First-principles data

formula	space group	case	functional	remark	top zone-centre optical mode [cm⁻¹]	experiment
ordered Sn0.2Si0.8C	No. 160	-	GFN1-xTB (tight binding)	without LO-TO splitting	876	-
cubic aluminum antimonide	-	on the lattice of GaSb	PET-OMat-S (machine-learned potential)	without LO-TO splitting	307	unstrained AlSb (F-43m): highest zone-centre phonon 319 cm⁻¹ (infrared reststrahlen reflectivity)
ordered CdSe0.5S0.5	No. 115	+1.5% biaxial strain in the (001) plane	Stillinger-Weber (force field)	without LO-TO splitting	366	-
Al5Cu3HgMn3	No. 99	-	MACE-MPA-0 (machine-learned potential)	without LO-TO splitting	299	-
AgAsCa	No. 189	-0.8% biaxial strain in the (0001) plane	PBE	without LO-TO splitting	230	-
IrSn2	Fm-3m	at 4 GPa	PBEsol	without LO-TO splitting	162	-
Bi2SeTe2	-	sheet	WC	without LO-TO splitting	165	-
PtS3SeSn	No. 156	-2.4% biaxial strain in the (0001) plane	PBE+D3(BJ)	without LO-TO splitting	345	-